First-principles data

Within r2SCAN+D3(BJ), monoclinic C10H10Cl4N2Pt (space group C2/m) (external pressure of 1.5 GPa) is found to have a mean atomic volume of 11 Å³ per atom. In experiments on C10H10Cl4N2Pt (C2/m) at ambient pressure, the volume is 11.74 Å³/atom (173 K, diffraction).
tetragonal Pb2Lu2O5 (space group P4/mmm) was studied in WC, where its mean atomic volume equals 16 Å³ per atom.
Within PET-OMAD-S (machine-learned potential), rhombohedral In3Ga2AsSb4 (space group R3m) ((0001) biaxial strain, ε = +1%) is found to have a mean atomic volume of 31 Å³ per atom.
Within r2SCAN+D3(BJ), triclinic C10H20MgO12 (space group P-1) (external pressure of 0.5 GPa) is found to have a mean atomic volume of 8 Å³ per atom. Experiment gives C10H20MgO12 (P-1) at ambient pressure a volume of 8.84 Å³/atom (296 K, diffraction).
Within PBEsol, cubic RuCrCoGa (space group F-43m) is found to have a mean atomic volume of 12 Å³ per atom.
Y2ScGaN4 (space group C2) was studied in MACE-MPA-0 (machine-learned potential), where its mean atomic volume equals 13 Å³ per atom.
orthorhombic SrYF5 (space group Immm) was studied in PET-MAD-S 1.6 (machine-learned potential), where its mean atomic volume equals 20 Å³ per atom.
Within PET-OMat-S (machine-learned potential), tetragonal LaCuZnGe2 (space group I-4m2) is found to have a mean atomic volume of 19 Å³ per atom.
orthorhombic TaMo6 (space group Fmmm) was studied in HSEsol, where its mean atomic volume equals 15 Å³ per atom.
Within r²SCAN, orthorhombic ScZr2NbC4 (space group Cmmm) is found to have a mean atomic volume of 12 Å³ per atom.
Within PBEsol, tetragonal ordered Hf0.5Ti0.5O2 (space group P-421m) ((001) biaxial strain, ε = +0.5%) is found to have a mean atomic volume of 11 Å³ per atom.
laitakarite (Bi4Se3) (space group R-3m) (+1.2% uniaxial strain along [0001]) was studied in rVV10, where its mean atomic volume equals 32 Å³ per atom. Measurements on unstrained Bi4Se3 (R-3m) find a volume of 30.08 Å³/atom (diffraction).
rhombohedral CoNiGe2Si2 (space group R3m) ((0001) biaxial strain, ε = +2%) was studied in r²SCAN, where its mean atomic volume equals 14 Å³ per atom.
Within r²SCAN, cubic HfNi4Au (space group F-43m) is found to have a mean atomic volume of 13 Å³ per atom.
Within SCAN, WSiC2 (space group P63mc) is found to have a mean atomic volume of 12 Å³ per atom.
Sc3AgZn2 (space group P-3m1) was studied in PET-OMat-S (machine-learned potential), where its mean atomic volume equals 19 Å³ per atom.
tetragonal Mo5Pt4Mn (space group P4/mmm) was studied in MACE-MPA-0 (machine-learned potential), where its mean atomic volume equals 15 Å³ per atom.
Within r²SCAN, orthorhombic TaTiMo5Pd (space group Immm) is found to have a mean atomic volume of 16 Å³ per atom.
Within PBEsol, chalcopyrite CuBS2 is found to have a mean atomic volume of 14 Å³ per atom.
SrO2 (space group I4/mmm) was studied in r²SCAN, where its mean atomic volume equals 14 Å³ per atom. Experiment gives it a volume of 13.76 Å³/atom (diffraction).
Within r2SCAN+SOC, cubic perovskite LaCuO3 (external pressure of 8 GPa) is found to have a mean atomic volume of 11 Å³ per atom. When LaCuO3 (P4/mmm) at ambient pressure is measured, the volume is 11.59 Å³/atom (diffraction).
antiperovskite Ba3SnO (+1.5% uniaxial strain parallel to [001]) was studied in MACE-MPA-0 (machine-learned potential), where its mean atomic volume equals 33 Å³ per atom. Experiment gives unstrained Ba3SnO (Pm-3m) a volume of 32.34 Å³/atom (diffraction).
Within r²SCAN, rhombohedral CdTl4P4Se (space group R3m) is found to have a mean atomic volume of 28 Å³ per atom.
Within r2SCAN+D3(BJ)-ATM, Sr2GaP2O8F2 (space group P21/c) (-0.75% biaxial strain in the (001) plane) is found to have a mean atomic volume of 13 Å³ per atom.
Within r2SCAN+D3(BJ)-ATM, Si2C3 (space group Imma) is found to have a mean atomic volume of 11 Å³ per atom.
triclinic Fr5BrClI3 (space group P1) (Cm ordering, 42% unlike pairs) was studied in PBEsol, where its mean atomic volume equals 53 Å³ per atom.
cubic TiBiO3 (space group Pm-3m) was studied in PBEsol, where its mean atomic volume equals 12 Å³ per atom.
Within PBEsol, orthorhombic CoPt6Ni5 (space group Cmmm) is found to have a mean atomic volume of 13 Å³ per atom.
infinite-layer SrNiO2 was studied in PET-OMat-S (machine-learned potential), where its mean atomic volume equals 14 Å³ per atom. Experiment gives SrNiO2 (Cmcm) a volume of 14.34 Å³/atom (diffraction).
Within TM, trigonal Ge2HgS2Te (space group P-3m1) (external pressure of 1.5 GPa) is found to have a mean atomic volume of 21 Å³ per atom.
Within LDA, ScBi2AlGaN5 (space group Cm) is found to have a mean atomic volume of 14 Å³ per atom.
Within PBEsol, orthorhombic MnFePtNi (space group Pmmm) (external pressure of 1.5 GPa) is found to have a mean atomic volume of 12 Å³ per atom.